Q: What does r²SCAN give for Mg2ZrAl (P4/mmm)?
A: The B0 is 74 GPa.

Task: estimate the r2SCAN+rVV10 result for Sr6AsP2N (P21/c).
Answer: B0 44 GPa

Q: What does r²SCAN give for Y4CoGa3 (Pmm2)?
A: The B0 is 68 GPa.

Q: What does r²SCAN give for SrMn2Si2 (I4/mmm)?
A: The B0 is 67 GPa.

Q: What does r²SCAN give for Pt5Zn (Cmmm)?
A: The B0 is 248 GPa.

Task: estimate the r²SCAN result for SrMgSn (Pnma).
Answer: B0 40 GPa

Q: What does r²SCAN give for BaAg4In2 (I4/mcm)?
A: The B0 is 63 GPa.

Q: What does r2SCAN+rVV10 give for La4SnSbO (Cmcm)?
A: The B0 is 61 GPa.

Task: estimate the r2SCAN+U result for Cr4OF11 (P2).
Answer: B0 51 GPa

Task: estimate the r2SCAN+rVV10 result for Sb2Te2Se (R3m).
Answer: B0 33 GPa
Experimentally, Sb2Te2Se (R-3m) has a bulk modulus of 44 GPa (powder, high-pressure X-ray diffraction).

Task: estimate the r²SCAN result for RhCuAg (P4/nmm).
Answer: B0 159 GPa

Q: What does r²SCAN give for Y12Ni5Zn (Immm)?
A: The B0 is 57 GPa.